Pb₂Sn₄Se₃Te₃ (space group P2/m), (110) face, thickness t = 3.8 Å; DFT-r2SCAN; electron affinity χ: 4.06 eV
InGaAlSb₃ (space group Imm2), neutral In on the Ga site, 30-atom supercell; DFT-PBEsol; mean outward relaxation of the nearest neighbours around the defect: 0.135 Å; maximum change in position of a host atom: 0.142 Å
Pd₂TeS₃ (space group Pc); PET-MAD-S 1.6 (machine-learned potential) (remark: doubtful: it relaxed to a cell whose proportions differ from the given one's by over 8%); Hill shear modulus: 20.10 GPa; Hill-averaged Young's modulus: 51.17 GPa; maximum phonon frequency at Γ (simulation cell): 464.2 cm^-1; isotropic Poisson ratio (VRH): 0.273; longitudinal wave speed c_L in a polycrystal: 3.424 km/s; transverse sound velocity v_t of the polycrystalline aggregate: 1.913 km/s
TaMoSe₄ (space group Cm), 2D sheet, N = 2 layers; DFT-r2SCAN; mean density of states in a window of roughly ±0.2 eV centred on E_F: 0.542 states/eV per atom
GeSi3 (space group Cmcm), B substituting for Si (next to 1 Ge and 3 Si), 1 in 24; DFT-PBEsol; lattice parameter a: 7.702 Å; unit cell dimension b: 10.87 Å; lattice parameter c: 3.832 Å; mean distance between the dopant and its 4 nearest neighbours: 2.083 Å; ΔV_atom/V_atom: -2.836 %
wurtzite beryllium oxide; DFT-PBE; volume: 7.0 Å³/atom [lab value: volume 6.90 Å³/atom (diffraction)]
VMoH (space group Cm); DFT-PBE; bulk modulus: 217 GPa
CoPtAl₂ (space group P4/mmm); DFT-PBEsol; mean density of states in a window of roughly ±0.4 eV centred on E_F: 0.421 states/eV per atom; DOS spin polarization near E_F: 2.69 %; highest spin magnetic moment among all atomic sites: 0.740 μB
aluminum arsenide, (110) face, thickness t = 6.0 Å; DFT-r2SCAN; electron affinity χ: 5.08 eV [lab value: AlAs (zincblende, F-43m): electron affinity 3.5 eV (298 K)]
InGaSeTe, 2D sheet; r2SCAN+rVV10 (remark: doubtful); ionization potential: 5.16 eV
GeSiCSn (space group R3m), neutral Si-site vacancy, 28-atom supercell; DFT-PBE; maximum change in position of a host atom: 0.447 Å
Pt₄Pd (space group C2/m); DFT-PBEsol; calculated band gap E_g: 0.00 eV
TiMoS₄ (space group P6̄m2); SCAN (remark: doubtful); mean density of states in a window of roughly ±0.4 eV centred on E_F: 0.173 states/eV per atom
silicon carbide (space group R3̄m), Ga at the Si position, 1 out of 14; DFT (LDA); calculated energy gap between occupied and unoccupied states: 0.000 eV
211 MAX phase vanadium aluminum carbide, (101̄0) face, thickness t = 5.0 Å; DFT-r2SCAN; calculated band gap E_g: 0.00 eV [lab value: bulk V2AlC (MAX phase, P63/mmc): band gap 0 eV (a metal, no gap)]
Ge3SSeTe (space group Cm), (010) surface, 6.0 Å film; DFT-HSE06; calculated E_g (direct): 1.483 eV
ZrTiSi₄ (space group Amm2), (010) face, thickness t = 7.2 Å; DFT (LDA); mean density of states in a window of roughly ±0.2 eV centred on E_F: 0.668 states/eV per atom
LaAgO₂ (space group R3̄m), (112̄0) face, thickness t = 3.8 Å; HSE06@PBE; ionization potential: 5.58 eV
LaScBi₂Al₄O₁₂ (space group P4̄2m); DFT-PBEsol; volume: 10.4 Å³/atom
Sr₂CaF₆ (space group P3̄m1), (112̄0) face, thickness t = 5.9 Å; DFT (LDA); electron affinity χ: 1.16 eV
Hf₂SnS₆ (space group C2/m); r2SCAN+D3(BJ); average electron effective mass: 0.60 mₑ
cubic magnesium germanide, (111) face, thickness t = 14.8 Å; PW91 (remark: doubtful: it includes the strain energy of another functional's geometry); γ_surf: 0.57 J/m^2
CsHgBr₃ (space group P6₃/mmc); DFT-PBEsol; calculated band gap E_g: 1.67 eV [lab value: CsHgBr3 (trigonal noncentrosymmetric, P32): band gap 3.0 eV (powder, UV-vis diffuse reflectance)]
PdTeSe (space group P2₁/c), (010) face, thickness t = 6.4 Å; DFT-r2SCAN; work function φ: 5.13 eV
ZrTiCoSi₂ (space group I4̄m2), (100) face, thickness t = 5.6 Å; revPBE (remark: doubtful: it includes the strain energy of another functional's geometry); γ_surf: 1.78 J/m^2
Zr₂O₂STe (space group P2₁), (100) face, thickness t = 11.6 Å; DFT (LDA); ionization potential: 5.51 eV
magnesium metavanadate (space group C2/m), (110) face, thickness t = 6.5 Å; DFT-PBE; calculated band gap E_g: 2.56 eV
GeNiSi (space group F-43m), (110) surface, 4.0 Å film; DFT-PBE; mean distance to the closest neighbouring atom: 2.342 Å; distance between the top and bottom atomic planes of the slab: 2.249 Å; shortest interatomic distance d_min: 2.293 Å
Fe6PtPd (space group P4/mmm), neutral Pd-on-Fe antisite (site 2 of 2), 32-atom cell; DFT-PBEsol; mean density of states in a window of roughly ±0.4 eV centred on E_F: 1.112 states/eV per atom; DOS spin polarization near E_F: -38.91 %; M_tot per cell: 63.82 μB; highest spin magnetic moment among all atomic sites: 2.700 μB
TaNb2C3 (space group Immm), (001) surface, 9.5 Å film; DFT-PBE; γ_surf: 2.95 J/m^2
InGaAl₂N₄ (space group Cm), (010) face, thickness t = 8.1 Å; DFT-PBEsol; γ_surf: 1.80 J/m^2
TiSiC2 (space group P3m1), (11-20) surface, 6.5 Å film; DFT-PBE; calculated E_g (direct): 0.833 eV